Simulation summary

r²SCAN run on TiAl3-type InPd₃ in I4/mmm finished: a-axis length = 4.121 Å, c-axis length = 7.531 Å [measured: a = 4.1, c = 7.476 Å]